Calculated properties

Ag7PbP3S12 (space group P2_1/c) was studied in OFR2, where its lattice constant a equals 10.770 Å, its lattice constant b equals 9.769 Å, its lattice constant c equals 21.160 Å and its cell angle β equals 119.02 degrees.
Sr(N3)2 (space group Fddd) was studied in PBEsol, where its lattice constant a equals 6.092 Å, its lattice constant b equals 11.491 Å and its lattice constant c equals 11.724 Å. Measurements on Sr(N3)2 (Fddd) find a = 6.12, b = 11.546, c = 11.826 Å (single crystal, single-crystal X-ray diffraction, on the paper's own axes).